Computed values

At the RPBE level, cubic perovskite KMgF<sub>3</sub> [#221] (under biaxial strain of +0.5% in the (110) plane) (remark: without LO-TO splitting) shows a highest zone-center phonon of 375 cm⁻¹. Experiment gives KMgF3 (Pm-3m) a highest zone-centre phonon of 457 cm⁻¹ (at room temperature, by far-infrared reflectivity, on a single crystal).

According to DFT (LDA), Li<sub>2</sub>SrGeS<sub>4</sub> [#121] (remark: without LO-TO splitting) has a highest zone-center phonon of 402 cm⁻¹.

According to PET-OMat-S (machine-learned potential), In<sub>2</sub>As<sub>3</sub>Al<sub>3</sub>N<sub>8</sub> [#6] (remark: without LO-TO splitting) has a highest zone-center phonon of 834 cm⁻¹.

According to MACE-MPA-0 (machine-learned potential), PbCaHfZrO<sub>6</sub> [#216] (remark: without LO-TO splitting) has a highest zone-center phonon of 832 cm⁻¹.

According to DFT-PBE, PbSiO<sub>3</sub> [#221] (remark: without LO-TO splitting) has a highest zone-center phonon of 524 cm⁻¹.

According to DFT-r2SCAN, an ultrathin sheet of ordered Hf<sub>0.4</sub>Zr<sub>0.6</sub>S<sub>2</sub> (in-plane strain: -2.4%, biaxial) (remark: without LO-TO splitting) has a highest zone-center phonon of 360 cm⁻¹.

According to DFT-PBEsol, SnSiO4 [Cmmm] (+1.5% biaxial strain in the (010) plane) (remark: without LO-TO splitting) has a highest zone-center phonon of 800 cm⁻¹.

According to PET-OMat-S (machine-learned potential), Ti3Ru5RhAl3 [P4mm] (remark: without LO-TO splitting) has a highest zone-center phonon of 363 cm⁻¹.

According to AM05, wurtzite AlAs [#186] (under biaxial strain of -3% in the (10-10) plane) (remark: without LO-TO splitting) has a highest zone-center phonon of 381 cm⁻¹. In the lab, unstrained AlAs (zinc blende, F-43m) shows a highest zone-centre phonon of 363 cm⁻¹ (Raman).

At the rigid-ion Morse (force field) level, Sr<sub>2</sub>TiSnO<sub>6</sub> [#123] (remark: without LO-TO splitting) shows a highest zone-center phonon of 790 cm⁻¹.

According to PBEsol+D3, CdZnS2 [R3m] (remark: without LO-TO splitting) has a highest zone-center phonon of 344 cm⁻¹.

According to DFT-PBEsol, LaIrPb<sub>3</sub> [#107] (remark: without LO-TO splitting) has a highest zone-center phonon of 171 cm⁻¹.